First-principles data

When BaIn2 (P4/nmm) (-1.5% uniaxial strain along [110]) is calculated with PET-OMAD-S (machine-learned potential), the lowest optical phonon at the zone centre (negative if imaginary) is 43.42 cm⁻¹.
We ran SevenNet-0 (machine-learned potential) on L12 ZrRh3 (Pm-3m) and found that its lowest optical phonon at the zone centre (negative if imaginary) is 89.92 cm⁻¹.
When rhombohedral Cd2Zn5S6Se (R3m) is calculated with Stillinger-Weber (force field), the lowest optical phonon at the zone centre (negative if imaginary) is 32.81 cm⁻¹.
We ran PBEsol on 2H-carborundum (P63mc) and found that its lowest optical phonon at the zone centre (negative if imaginary) is 253.4 cm⁻¹, its mean electronic relative permittivity is 7.156, its long-wavelength refractive index (mean over directions) is 2.675 and its birefringence (extraordinary less ordinary index) is 0.070. As measured, it has an electronic permittivity of 6.51 (2H, in the basal plane) and a refractive index of 2.6686 (2H, at 500 nm). As measured, SiC (6-layer polytype, P63mc) has a size of the birefringence of 0.043 (at 589 nm, Thibault's sodium-light value).
When orthorhombic SrHgAsBr (Pmm2) is calculated with PBE, the lowest optical phonon at the zone centre (negative if imaginary) is 37.77 cm⁻¹.
We ran MACE-MPA-0+D3(BJ) (machine-learned potential) on cubic perovskite rubidium triiodoplumbate and found that its lowest optical phonon at the zone centre (negative if imaginary) is -36.74 cm⁻¹.
When orthorhombic ordered AlAs0.5Sb0.5 (Pmn21) (-1.5% uniaxial strain along [010]) is calculated with PBEsol, the lowest optical phonon at the zone centre (negative if imaginary) is 55.83 cm⁻¹.
We ran r2SCAN on orthorhombic CsAuSe (Cmcm) (+2.25% biaxial strain in the (001) plane, other dimensions held) and found that its lowest optical phonon at the zone centre (negative if imaginary) is 11.33 cm⁻¹.
When Mg2ZrTiO6 (I4mm) is calculated with PBEsol, the lowest optical phonon at the zone centre (negative if imaginary) is -159.5 cm⁻¹.
We ran MEAM (force field) on hexagonal LiMg7 (P-6m2) (+1% biaxial strain in the (0001) plane) and found that its lowest optical phonon at the zone centre (negative if imaginary) is 105.6 cm⁻¹.
We ran SevenNet-0 (machine-learned potential) on PtNi3GeSi3 (Pm) and found that its lowest optical phonon at the zone centre (negative if imaginary) is 78.73 cm⁻¹.
We ran LDA on a sheet of SnSSe (+3% biaxial strain in its plane) and found that its lowest optical phonon at the zone centre (negative if imaginary) is 137.7 cm⁻¹.